First-principles data

## orthorhombic Co₃Pd (space group Pmm2)
DFT (LDA) results
ΔEf: 0.09 eV/atom

## Ba2C (space group R-3m), on the lattice of Ba2N
PBE+D3(BJ) results
average band velocity magnitude at EF: 1.811 10⁵ m/s

## Ti (space group Im-3m)
DFT-PBEsol results
remark: doubtful: the cell is unstable against strain in DFT
stiffness matrix element C11: 100.8 GPa
stiffness matrix element C12: 119.5 GPa
stiffness matrix element C44: 39.19 GPa

## tetragonal TaTe₄ (space group P4/mcc)
DFT-PBEsol results
remark: doubtful
lowest zone-center optical phonon frequency (negative if imaginary): 11.63 cm-1

## orthorhombic HfWO₅ (space group Pmma)
DFT-PBE results
remark: doubtful: it includes the strain energy of another functional's geometry
ΔEf: -2.75 eV/atom

## cubic MgO (space group Fm3̄m)
PBE+D3 results
calculated E_gap: 4.37 eV
expt.: band gap = 7.77 eV (reflectance)

## Sn2SSe (space group Pmn21)
DFT (LDA) results
calculated E_gap: 0.58 eV

## monoclinic HfZrCN (space group P2/m), uniaxial strain ∥ [001]: -1.5%
DFT-PBEsol results
mean atomic volume: 12.0 Å3/atom